## Cd₄Zn₂Se₂Te₃S in P1, No. 1, under biaxial strain of -1% in the (100) plane
r²SCAN results
total energy per atom referenced to zero strain: 1.671 meV per atom
avg. in-plane stress (+ = tension): -0.940 GPa

## LuScAsTe in R3m, No. 160
PET-OMat-S (machine-learned potential) results
lowest optical phonon frequency at Γ (imaginary shown as negative): 101.8 1/cm

## Ti2CSi in P63/mmc
LDA (VWN) results
remark: doubtful
DOS within ~0.2 eV of EF: 0.385 states/eV per atom

## Al₅N₂P₂Sb in R3m, No. 160
r2SCAN+SOC results
atomic volume: 17 Å³/atom

## Ge₂STeSe₂ in Cm, No. 8
r2SCAN+D3(BJ) results
density: 4.179 g/cm3
avg. NN distance rNN: 2.344 Å
lattice constant a: 11.15 Å
length of lattice vector b: 6.156 Å
lattice parameter c: 6.352 Å
angle between the a and c axes of the conventional cell: 122.5 deg

## PdCuNiSn2 in P3m1
HSE results
remark: without LO-TO splitting
top zone-centre optical mode: 220 1/cm

## CaHgCl₂ in R-3m, No. 166, shear strain of +2.25% between the [0001] and [11-20] directions
GGA-PBEsol results
total energy per atom referenced to zero strain: 0.068 meV per atom
shearing stress (τ): 0.031 GPa

## AgTlSnClF₅ in P1, No. 1
LAK results
remark: doubtful: it includes the strain energy of another functional's geometry
energy relative to the composition-weighted average of AgTlSnF₆ and AgTlSnCl₆ in their P312 forms: -12.10 meV per atom

## YAlSi₂ in P-3m1, No. 164
SG4 results
formation energy from the elements: -0.5 eV atom⁻¹

## Hf₄Ir₄Bi₃Sb in P-43m, No. 215
HSE results
electron effective mass: 0.08 m_0

## As₂SeSCl₂ in Pm, No. 6
r2SCAN+D3(BJ) results
ω_max(Γ) of the simulation cell: 337.6 1/cm

## BaAlGaTe4 in P-42m
LDA results
bulk modulus B0: 28 GPa

## Lu3CuO6 in P-1, +3% uniaxial strain along [100]
DD-r2SCANH+SOC results
calculated Eg (direct): 2.802 eV

## CuInSb in P4/nmm, No. 129, at the lattice parameters of AuInSb
OFR2 results
DOS within ~0.2 eV of EF: 0.481 states/eV per atom

## In₂SnGeTe₆ in P31m, No. 157
HSE06+D3(BJ) results
atomic volume: 31 Å³/atom

## In₄P₃As in P3m1, No. 156, +2.4% uniaxial deformation along [0001]
HSE results
average Poisson strain: -0.491 %

## Pb2HgSSe2 in Imm2
LDA results
atomic volume: 25 Å³/atom

## Ba₂ZrS₂Te₂ in I4/mmm, No. 139
LDA results
remark: doubtful: it includes the strain energy of another functional's geometry
formation energy from the elements: -1.8 eV atom⁻¹

## Ir₃PtAl₄ in P4/mmm, No. 123
PET-OMAD-S (machine-learned potential) results
remark: without LO-TO splitting
top zone-centre optical mode: 409 1/cm

## TiIrZnAl in F-43m, No. 216
vdW-DF-cx results
atomic volume: 14 Å³/atom

## HfZr₂Ru₃ in P4/mmm, No. 123, ε = -4.5% along [001], all other strain components zero
r²SCAN results
lowest optical phonon frequency at Γ (imaginary shown as negative): 83.11 1/cm

## AgIn₂PS₂ in I-4m2, No. 119
r²SCAN results
formation energy from the elements: -0.5 eV atom⁻¹

## AlSb in F-43m, at 2 GPa
optB88-vdW results
calculated Eg (direct): 1.618 eV
lab value: AlSb (F-43m) at ambient pressure: smallest direct gap = 2.3 eV

## elemental nitrogen in Immm, No. 71
PBE0 results
calculated bandgap energy: 10.0 eV
lab value: N2 (Pa-3): optical gap = 8.5 eV (film, 6 K, VUV absorption)